Calculations on Ge31Si (P3m1) with DFT-HSE06 yield a calculated E_g^dir of 0.71 eV.

With DFT-HSE06, we obtain for magnesium bismuthate (Bi2MgO6) (P321) a calculated E_g^dir of 1.76 eV and a bandgap calculated with spin–orbit coupling (SOC) of 1.79 eV. As measured, Bi2MgO6 (P42/mnm) has an optical gap of 1.8 eV (at an unstated temperature, on a degenerate n-type polycrystal). As measured, Bi2MgO6 (trirutile, P42/mnm) has a band gap of 1.66 eV (powder, UV-Vis diffuse reflectance).

Calculations on La2TiNbO3N3 (Pm) with DFT-HSE06 yield a calculated E_g^dir of 2.54 eV and a ρ of 6.64 g/cm³.

With DFT-HSE06, we obtain for ZnSiS3 (C222_1) a calculated E_g^dir of 4.41 eV.